DFT results

compound  symmetry  case  functional  remark  result  experiment
C11b Hf2Cu  -  -  SevenNet-l3i5 (machine-learned potential)  -  V/N 18.7 Å3/atom  volume 18.64 Å³/atom (diffraction)
baddeleyite-type TiO2  -  -  GGA-PBEsol  -  V/N 9.5 Å3/atom  volume 8.68 Å³/atom (diffraction)
wurtzite InN  P63mc  -4.5% biaxial strain in the (10-10) plane, other dimensions held  r²SCAN  -  mean NN distance 2.099 Å; distance from indium to the closest atom in its first coordination shell 2.099 Å; distance from In to its farthest first-shell neighbor 2.111 Å  -
cubic CsSnI3  Pm-3m  -  GGA-PBEsol  -  V/N 46.8 Å3/atom  CsSnI3 (Pnma): volume 43.59 Å³/atom (300 K, diffraction)
Ti2CO2  I-4m2  -  DFT-LDA  -  theoretical bandgap 0.79 eV  -
alpha-cristobalite GeO2  P41212  +1.2% biaxial strain in the (001) plane  HSE06@PBE  -  theoretical bandgap 5.28 eV  unstrained GeO2 (rutile, P42/mnm): band gap 4.68 eV
InGaSSe  -  free-standing 2D crystal  r²SCAN+D3(BJ)  -  theoretical bandgap 1.74 eV  -
mercury iron aluminum selenide (HgFeAl4Se8)  F-43m  -  GGA-PBE  doubtful: it includes the strain energy of another functional's geometry  formation energy per atom -0.70 eV/atom  -
2H delafossite CuInO2  -  -  DFT-LDA  -  shear modulus (VRH average) 38.67 GPa; VRH Young's modulus 106.7 GPa; C11 191.3 GPa; C12 84.86 GPa; C13 121.9 GPa  -
Nb2NAsO  P2/m  pressure: 4 GPa  WC  -  density of states N(E) averaged over approximately EF ± 0.2 eV 0.512 states/eV per atom  -
Ru6GeSn  R-3m  -  LAK  -  magnetization M 0.48 μB per atom  -
cadmium iodide (CdI2)  -  free-standing 2D crystal  HSE06@PBE  -  electron affinity χ 3.59 eV  -